Measurements on GaN (P63mc) find a volume of 11.52 Å³/atom (diffraction). At the PBE+D2 level, GaN (P6₃/mmc) shows a V/N of 15 A^3/atom. In the lab, Te (P3121) shows a volume of 33.77 Å³/atom (diffraction). According to PBE+D3(BJ), trigonal Te (P3₁21) has a V/N of 32 A^3/atom. At the PET-OMat-S (machine-learned potential) level, ordered Hf₀.₅Ti₀.₅ (Cmmm) shows a V/N of 20 A^3/atom. According to PET-OMAD-S+D3(BJ) (machine-learned potential), Hf₃Si₃N₈ (Imm2) (pressure: 16 GPa) has a V/N of 10 A^3/atom. According to PBE, Ir₂Cu (I4/mcm) has a V/N of 14 A^3/atom. According to r2SCAN, Mo₄AlCP₂ (P-3m1) has a V/N of 14 A^3/atom. At the GFN1-xTB (tight binding) level, ordered W₀.₂₅Mo₀.₇₅S₂ (Imm2) (uniaxial [001] strain of -3%) (remark: doubtful: it relaxed to a cell whose proportions differ from the given one's by over 8%) shows a V/N of 17 A^3/atom. In the lab, unstrained ScAuGe (P63mc) shows a volume of 18.34 Å³/atom (diffraction). According to r2SCAN, ScAuGe (P6₃mc) ((11-20) plane strained biaxially by +3%) has a V/N of 19 A^3/atom. According to PBEsol, AuCuSn₂ (P3m1) (uniaxial [0001] strain of -2%) has a V/N of 20 A^3/atom. At the PBEsol level, V₂CP MAX phase shows a V/N of 11 A^3/atom. According to PBE, Pr₂Ni₃Sn₆ (I4mm) has a V/N of 23 A^3/atom. At the rigid-ion Morse (force field) level, ordered Ba₀.₅Sr₀.₅TiO₃ (R3m) (remark: doubtful) shows a V/N of 12 A^3/atom. At the PET-OMAD-S (machine-learned potential) level, AgBiO₂ (P4mm) (pressure: 1.5 GPa) shows a V/N of 15 A^3/atom. At the PBEsol+D3 level, MgZn3O4 (P3m1) (-0.8% biaxial strain in the (0001) plane) shows a V/N of 12 A^3/atom. As measured, unstrained SiC (24-layer polytype, R3m) has a volume of 10.37 Å³/atom (diffraction). According to MEAM (force field), 24R-SiC ((0001) plane strained biaxially by +1.2%) has a V/N of 11 A^3/atom. According to PBE+U, Ca₄CrO₆ (C2/c) has a V/N of 13 A^3/atom. As measured, unstrained BaTiO3 (Amm2) has a volume of 12.87 Å³/atom (diffraction). According to LDA, orthorhombic perovskite BaTiO₃ ((001) plane strained biaxially by +1%) has a V/N of 13 A^3/atom. In the lab, AuZn (Pm-3m) at ambient pressure shows a volume of 15.58 Å³/atom (diffraction). At the PBEsol level, B2 AuZn (Pm-3m) (at 12 GPa) shows a V/N of 14 A^3/atom. At the PET-MAD-S 1.6+D3(BJ) (machine-learned potential) level, YAl₄N₅ (R-3m) ((10-10) plane strained biaxially by +1%) shows a V/N of 10 A^3/atom. At the vdW-DF-C09 level, SrSnTi2O6 (P4/mmm) shows a V/N of 12 A^3/atom. Measurements on Ag2PdO2 (Immm) find a volume of 13.56 Å³/atom (diffraction). According to AM05, Ag₂PdO₂ (Immm) has a V/N of 13 A^3/atom. In the lab, ZnS (P63mc) shows a volume of 19.81 Å³/atom (4-layer polytype, diffraction). According to SevenNet-l3i5+D3(BJ) (machine-learned potential), 4H-ZnS (P6₃mc) (initial symmetry P63mc, configuration 1) has a V/N of 20 A^3/atom. At the PBE level, Hf₂CoNi₃Si₄ (C222) shows a V/N of 14 A^3/atom. In the lab, unstrained YCo3 (R-3m) shows a volume of 14.77 Å³/atom (diffraction). At the PET-OMat-S (machine-learned potential) level, YCo₃ (R-3m) ((0001) plane strained biaxially by -1.6%) shows a V/N of 14 A^3/atom. At the PBEsol level, InGaAlN₃ (P3m1) shows a V/N of 12 A^3/atom. At the GFN1-xTB (tight binding) level, GaB₅N₃P₃ (P-6m2) (pressure: 1.5 GPa) (remark: doubtful: it relaxed to a cell whose proportions differ from the given one's by over 8%) shows a V/N of 12 A^3/atom. According to PBEsol, ordered W₀.₅Mo₀.₅O₃ (Imma) (pressure: 4.5 GPa) has a V/N of 14 A^3/atom. At the MACE-MPA-0 (machine-learned potential) level, Zn₃Bi₂ (Pn-3m) (pressure: 1.5 GPa) shows a V/N of 27 A^3/atom. At the CHGNet 0.3.0 (machine-learned potential) level, BiLaO3 (R3c) (at 5 GPa) shows a V/N of 16 A^3/atom. According to TPSS, ordered InGa₀.₅Al₀.₅O₃ (P-6m2) has a V/N of 11 A^3/atom. Experimentally, CaAl2 (Fd-3m) has a volume of 21.49 Å³/atom (diffraction). According to LDA, cubic Laves phase CaAl₂ has a V/N of 20 A^3/atom. According to PET-OMat-S (machine-learned potential), NaAgAl₂S₄ (C2/m) (pressure: 1 GPa) has a V/N of 18 A^3/atom.